Computed values

1. Pt₂SrBaAs₂ in P3̄m1, superlattice with 1/1 periodicity: PET-OMAD-S (machine-learned potential) shear modulus (VRH average) 25.29 GPa, Young's modulus (Voigt–Reuss–Hill average) 67.93 GPa, maximum zone-centre phonon frequency ω_max of the modelled cell 213.1 cm⁻¹
2. NbHfCN in P3m1: PET-OMAD-S (machine-learned potential) shear modulus (VRH average) 147.7 GPa, Young's modulus (Voigt–Reuss–Hill average) 373.5 GPa, single-crystal elastic constant C11 488.1 GPa, single-crystal elastic constant C12 174.0 GPa, single-crystal elastic constant C13 129.9 GPa, single-crystal elastic constant C33 534.3 GPa
3. NiCoFe₂Mn₂ in P4mm, superlattice with 1/1 periodicity: MEAM (force field) shear modulus (VRH average) 38.96 GPa, Young's modulus (Voigt–Reuss–Hill average) 108.5 GPa, VRH Poisson's ratio 0.393, polycrystalline longitudinal elastic wave velocity v_l 5.240 km/s, aggregate shear-wave velocity V_S 2.203 km/s, Θ_D (elastic) 326.8 K
4. Ga2Al2Se3S3 in P1, 1 + 1 superlattice: PET-OMat-S (machine-learned potential) shear modulus (VRH average) 21.45 GPa, Young's modulus (Voigt–Reuss–Hill average) 51.53 GPa, maximum zone-centre phonon frequency ω_max of the modelled cell 464.0 cm⁻¹, VRH Poisson's ratio 0.202, polycrystalline longitudinal elastic wave velocity v_l 4.008 km/s, aggregate shear-wave velocity V_S 2.450 km/s
5. MgInSiN₃ in Cc: PET-OMat-S+D3(BJ) (machine-learned potential) shear modulus (VRH average) 85.70 GPa, Young's modulus (Voigt–Reuss–Hill average) 217.3 GPa, maximum zone-centre phonon frequency ω_max of the modelled cell 869.2 cm⁻¹, VRH Poisson's ratio 0.268, polycrystalline longitudinal elastic wave velocity v_l 7.510 km/s, aggregate shear-wave velocity V_S 4.228 km/s
6. PtPdGeSi in Pm, superlattice with 1/1 periodicity: PET-OMat-S (machine-learned potential) shear modulus (VRH average) 51.12 GPa, Young's modulus (Voigt–Reuss–Hill average) 137.0 GPa, maximum zone-centre phonon frequency ω_max of the modelled cell 364.4 cm⁻¹
7. AlSb in F-43m: MS2 shear modulus (VRH average) 32.51 GPa, Young's modulus (Voigt–Reuss–Hill average) 82.07 GPa, single-crystal elastic constant C11 87.83 GPa, single-crystal elastic constant C12 42.47 GPa, single-crystal elastic constant C44 41.37 GPa, VRH Poisson's ratio 0.263; vs measured: shear modulus = 31.9 GPa, Young's modulus = 79.4 GPa (zincblende, isotropic polycrystal average), C11 = 87.69 GPa (zinc blende, 300 K), C12 = 43.41 GPa (zinc blende, 300 K), C44 = 40.7 GPa (cubic), Poisson's ratio = 0.268 (isotropic average of measured elastic constants)
8. SnCsBrCl₂ perovskite in P4/mmm: PET-OMAD-S (machine-learned potential) shear modulus (VRH average) 9.65 GPa, Young's modulus (Voigt–Reuss–Hill average) 25.55 GPa, single-crystal elastic constant C11 56.29 GPa, single-crystal elastic constant C12 9.53 GPa, single-crystal elastic constant C13 8.11 GPa, single-crystal elastic constant C33 53.45 GPa
9. KRbCl₂ in P4/mmm, superlattice with 3/3 periodicity: DFT-PBE shear modulus (VRH average) 7.99 GPa, Young's modulus (Voigt–Reuss–Hill average) 20.91 GPa, VRH Poisson's ratio 0.309, polycrystalline longitudinal elastic wave velocity v_l 3.259 km/s, aggregate shear-wave velocity V_S 1.714 km/s, Θ_D (elastic) 184.0 K; vs measured: K0.5Rb0.5Cl (alloy, rock salt, Fm-3m): shear modulus = 8.34 GPa (300 K, Hill average from single-crystal constants, resonance), Poisson's ratio = 0.288 (300 K, Hill average from single-crystal constants, resonance), longitudinal speed of sound = 3.393 km/s (300 K, Hill average from single-crystal constants, resonance), transverse speed of sound = 1.851 km/s (300 K, Hill average from single-crystal constants, resonance), Debye temperature = 191 K (300 K, from elastic constants, Hill average from single-crystal constants, resonance)
10. Zn₆SSe₅ in Cm: PET-MAD-S 1.6 (machine-learned potential) shear modulus (VRH average) 29.28 GPa, Young's modulus (Voigt–Reuss–Hill average) 76.01 GPa, VRH Poisson's ratio 0.298, polycrystalline longitudinal elastic wave velocity v_l 4.469 km/s, aggregate shear-wave velocity V_S 2.397 km/s, Θ_D (elastic) 283.4 K
11. Zn₄S₂TeSe in P4̄m2, superlattice with 1/1 periodicity: Stillinger-Weber (force field) shear modulus (VRH average) 35.17 GPa, Young's modulus (Voigt–Reuss–Hill average) 93.41 GPa, single-crystal elastic constant C11 153.2 GPa, single-crystal elastic constant C12 59.39 GPa, single-crystal elastic constant C13 70.35 GPa, single-crystal elastic constant C33 112.7 GPa
12. PdPtTe₂Se₂ in P2, superlattice with 2/2 periodicity: PET-MAD-S 1.6 (machine-learned potential) shear modulus (VRH average) 22.54 GPa, Young's modulus (Voigt–Reuss–Hill average) 55.75 GPa